Computed values

We ran r2SCAN+rVV10 on Tl₂Cu₃O₄ (No. 12) and found that its computed least direct gap is 0.95 eV.
When LiLuO₂ (No. 141) is calculated with HSE06, the computed least direct gap is 5.75 eV, the density is 7.40 g/cm³ and the energy above competing phases is 14 meV/atom.
We ran r2SCAN+U on CoAsO₄ (No. 152) and found that its computed least direct gap is 1.77 eV.
Measurements on PbWO4 (I41/a) find an optical gap of 4.2 eV (room-temperature reflectance maximum). When PbWO₄ (No. 141) is calculated with HSE06, the computed least direct gap is 4.78 eV.
We ran HSE06 on Pb₂InBr₃Cl₂ (No. 108) and found that its computed least direct gap is 3.41 eV.
We ran HSEsol on RbCdSb (No. 194) and found that its computed least direct gap is 0.72 eV, its density is 4.88 g/cm³ and its energy above competing phases is 15 meV/atom.
When Hf₂TiO₆ (No. 14) (without spin polarization) is calculated with HSE06, the computed least direct gap is 4.26 eV and the density is 8.27 g/cm³.
We ran r2SCAN+U+rVV10 on Mn₂WO₆ (No. 182) and found that its computed least direct gap is 2.11 eV.
We ran HSE06 on KTl₃F₆ (No. 148) and found that its computed least direct gap is 4.71 eV, its density is 6.28 g/cm³ and its energy above competing phases is -16 meV/atom.
We ran HSE06 on PmLuO3 (R3c) (remark: 4f levels left out) and found that its computed least direct gap is 5.62 eV.
We ran HSE06 on RbH₂I₂ (No. 115) and found that its computed least direct gap is 2.39 eV.
We ran HSE06 on Ag₂GeTe₃ (No. 9) and found that its computed least direct gap is 0.49 eV.